Calculations on tetragonal Mg<sub>5</sub>Ag<sub>4</sub>In (No. 123) with DFT (r2SCAN) yield a volume per atom of 19 Å³ per atom.
Calculations on Mg2ZrPd2 (Cmmm) with DFT (r2SCAN) yield a volume per atom of 19 Å³ per atom.
Calculations on SrPd3Hf4O12 (Im-3) with DFT (r2SCAN) yield a volume per atom of 12 Å³ per atom.
With r²SCAN+U, we obtain for rhombohedral Zn<sub>2</sub>V<sub>3</sub>O<sub>8</sub> (No. 166) a volume per atom of 11 Å³ per atom.
Calculations on monoclinic LiTaS<sub>3</sub> (No. 12) with DFT (r2SCAN) yield a volume per atom of 20 Å³ per atom.
With DFT (r2SCAN), we obtain for monoclinic BaFeN<sub>3</sub> (No. 12) a volume per atom of 19 Å³ per atom.
Calculations on monoclinic NaTl<sub>3</sub>Cu<sub>4</sub>Te<sub>2</sub>O<sub>12</sub> (No. 12) with DFT (r2SCAN) yield a volume per atom of 14 Å³ per atom.
Calculations on orthorhombic Rb<sub>2</sub>Au<sub>2</sub>ZrTe<sub>4</sub> (No. 21) with r²SCAN+rVV10 yield a volume per atom of 33 Å³ per atom.
Calculations on SrNb3Se6 (P63/mcm) with r²SCAN+rVV10 yield a volume per atom of 25 Å³ per atom.
In experiments on C5H5NICl (P21/m), the volume is 14.63 Å³/atom (295 K, diffraction). Calculations on monoclinic C<sub>5</sub>H<sub>5</sub>NICl (No. 11) with r²SCAN+rVV10 yield a volume per atom of 14 Å³ per atom.
With r²SCAN+rVV10, we obtain for trigonal Cs<sub>2</sub>Sc<sub>2</sub>TeSe<sub>3</sub> (No. 156) a volume per atom of 30 Å³ per atom.
With DFT (r2SCAN), we obtain for orthorhombic Ir<sub>6</sub>Zn<sub>5</sub>Si (No. 71) a volume per atom of 13 Å³ per atom.
With DFT (r2SCAN), we obtain for monoclinic Na<sub>3</sub>CuF<sub>7</sub> (No. 8) a volume per atom of 13 Å³ per atom.
With DFT (r2SCAN), we obtain for orthorhombic NiRh<sub>4</sub>Zn<sub>3</sub> (No. 47) a volume per atom of 13 Å³ per atom.
With DFT (r2SCAN), we obtain for monoclinic KAg<sub>5</sub>Cl<sub>6</sub> (No. 12) a volume per atom of 23 Å³ per atom.
Calculations on CaTiNbIr2 (I-4m2) with DFT (r2SCAN) yield a volume per atom of 20 Å³ per atom.